rhombohedral Zr2In2N (space group R-3m, rhombohedral) by r²SCAN => theoretical density 7.326 g/cc, mean nearest-neighbour distance 2.499 Å, cell length a 3.299 Å, c-axis lattice parameter 30.73 Å, average distance from the Zr site to its 3 nearest neighbors 2.277 Å
monoclinic AuSbS2 (space group Cm, monoclinic) by r2SCAN+D3(BJ) => theoretical density 6.846 g/cc, mean nearest-neighbour distance 2.432 Å, unit cell dimension b 4.038 Å, c-axis lattice parameter 3.939 Å, conventional-cell β 107.4 deg, average distance from the Sb site to its 4 nearest neighbors 2.545 Å
TiMo3CN3 (space group Pm-3m) by r²SCAN => theoretical density 8.085 g/cc, mean nearest-neighbour distance 2.155 Å, cell length a 4.310 Å, average distance from the Mo site to its 6 nearest neighbors 2.155 Å
wurtzite-stannite ZnCu2SiS4 by HSE => theoretical density 3.951 g/cc, mean nearest-neighbour distance 2.205 Å, cell length a 7.353 Å, unit cell dimension b 6.482 Å, c-axis lattice parameter 6.151 Å, average distance from the Zn site to its 4 nearest neighbors 2.364 Å; vs experiment: density 3.97 g/cm³ (orthorhombic wurtz-stannite, calculated from X-ray cell), a = 7.437, b = 6.4, c = 6.139 Å (296 K, diffraction, on the paper's own axes)
tetragonal LaPd2Au4 (space group I4/mmm, tetragonal) by r²SCAN => theoretical density 14.10 g/cc, mean nearest-neighbour distance 2.790 Å, cell length a 7.028 Å, c-axis lattice parameter 5.432 Å, average distance from the La site to its 20 nearest neighbors 3.449 Å
orthorhombic In2Al2N3As (space group Pmm2, orthorhombic) by r²SCAN => theoretical density 5.422 g/cc, mean nearest-neighbour distance 2.060 Å, cell length a 3.417 Å, unit cell dimension b 3.585 Å, c-axis lattice parameter 10.02 Å, average first-shell bond length around the In site 2.182 Å
TlCdFCl2 (space group P21/m) by rVV10 => theoretical density 5.468 g/cc, mean nearest-neighbour distance 2.476 Å, cell length a 7.785 Å, unit cell dimension b 3.985 Å, c-axis lattice parameter 8.248 Å, conventional-cell β 105.1 deg
tetragonal SnAuAgIn (space group P42/mmc, tetragonal) by r²SCAN => theoretical density 10.60 g/cc, mean nearest-neighbour distance 3.020 Å, cell length a 4.271 Å, c-axis lattice parameter 9.242 Å, average distance from the Sn site to its 12 nearest neighbors 3.104 Å
tetragonal HfTiMoCu (space group P4mm, tetragonal) by r²SCAN => theoretical density 9.816 g/cc, mean nearest-neighbour distance 2.739 Å, cell length a 3.252 Å, c-axis lattice parameter 6.171 Å, average distance from the Cu site to its 14 nearest neighbors 2.962 Å
orthorhombic TaGa (space group Cmcm, orthorhombic) by GGA-PBEsol => theoretical density 13.04 g/cc, mean nearest-neighbour distance 2.509 Å, cell length a 3.468 Å, unit cell dimension b 9.868 Å, c-axis lattice parameter 3.731 Å, average distance from the Ga site to its 2 nearest neighbors 2.414 Å
monoclinic ordered La2S2Te0.5Se0.5 (space group C2/m, monoclinic) by r²SCAN => theoretical density 4.247 g/cc, mean nearest-neighbour distance 2.917 Å, cell length a 7.096 Å, unit cell dimension b 14.17 Å, c-axis lattice parameter 7.098 Å, conventional-cell β 102.7 deg
HfTiRuZn (space group I4/mmm) by r²SCAN => theoretical density 10.10 g/cc, mean nearest-neighbour distance 2.742 Å, cell length a 4.470 Å, c-axis lattice parameter 12.94 Å, average distance from the Ti site to its 14 nearest neighbors 2.940 Å
tetragonal WGaAl2 (space group I4/mmm, tetragonal) by r²SCAN => theoretical density 8.569 g/cc, mean nearest-neighbour distance 2.685 Å, cell length a 3.797 Å, c-axis lattice parameter 8.267 Å, average distance from the Ga site to its 12 nearest neighbors 2.766 Å
monoclinic Sc2O2S (space group C2/c, monoclinic) by GGA-PBEsol => theoretical density 3.754 g/cc, mean nearest-neighbour distance 2.182 Å, cell length a 8.688 Å, unit cell dimension b 6.828 Å, c-axis lattice parameter 6.155 Å, conventional-cell β 131.8 deg
tetragonal MgTiRu2 (space group P4/mmm, tetragonal) by r²SCAN => theoretical density 7.767 g/cc, mean nearest-neighbour distance 2.644 Å, cell length a 3.075 Å, c-axis lattice parameter 6.201 Å, average distance from the Ti site to its 8 nearest neighbors 2.617 Å
monoclinic HgAl2SnBr4 (space group C2/m, monoclinic) by GGA-PBEsol => theoretical density 4.777 g/cc, mean nearest-neighbour distance 2.693 Å, cell length a 14.23 Å, unit cell dimension b 3.954 Å, c-axis lattice parameter 9.319 Å, conventional-cell β 113.3 deg
full-Heusler FeCo2In by r²SCAN => theoretical density 9.134 g/cc, mean nearest-neighbour distance 2.573 Å, cell length a 5.942 Å, average distance from the In site to its 8 nearest neighbors 2.573 Å; vs experiment: a = 5.716 Å (diffraction)
monoclinic YNbO4 (space group P2/c, monoclinic) by HSE => theoretical density 5.599 g/cc, mean nearest-neighbour distance 1.959 Å, cell length a 5.096 Å, unit cell dimension b 5.434 Å, c-axis lattice parameter 5.294 Å, conventional-cell β 95.99 deg; vs experiment: YNbO4 (β-fergusonite, C2/c): density 5.57 g/cm³ (calculated from cell)
trigonal AgAlS2 (space group P3m1, trigonal) by r²SCAN => theoretical density 4.501 g/cc, mean nearest-neighbour distance 2.412 Å, cell length a 3.517 Å, c-axis lattice parameter 6.853 Å, minimum pair distance r_min around Ag sites 2.425 Å; vs experiment: a = 3.5, c = 6.84 Å (diffraction); AgAlS2 (chalcopyrite, I-42d): density 3.94 g/cm³
monoclinic ordered BeZnS1.5Se0.5 (space group Pm, monoclinic) by r²SCAN => theoretical density 3.816 g/cc, mean nearest-neighbour distance 2.191 Å, cell length a 5.994 Å, unit cell dimension b 3.651 Å, c-axis lattice parameter 6.441 Å, conventional-cell β 90.28 deg
CaPtCu4 (space group P-6m2) by r²SCAN => theoretical density 8.816 g/cc, mean nearest-neighbour distance 2.572 Å, cell length a 5.071 Å, c-axis lattice parameter 4.139 Å, average distance from the Ca site to its 18 nearest neighbors 3.158 Å
orthorhombic ordered PbSi0.5Ge1.5 (space group Imm2, orthorhombic) by r²SCAN => theoretical density 6.516 g/cc, mean nearest-neighbour distance 2.547 Å, cell length a 4.089 Å, unit cell dimension b 4.321 Å, c-axis lattice parameter 19.05 Å, average distance from the Pb site to its 4 nearest neighbors 2.837 Å
Cs2AcLaSeS3 (space group Pm) by HSE => theoretical density 4.809 g/cc, mean nearest-neighbour distance 3.114 Å, cell length a 7.692 Å, unit cell dimension b 4.442 Å, c-axis lattice parameter 8.555 Å, conventional-cell β 107.6 deg
monoclinic SrGa4S7 (space group C2/c, monoclinic) by r²SCAN => theoretical density 3.328 g/cc, mean nearest-neighbour distance 2.310 Å, cell length a 16.54 Å, unit cell dimension b 10.88 Å, c-axis lattice parameter 6.826 Å, conventional-cell β 106.1 deg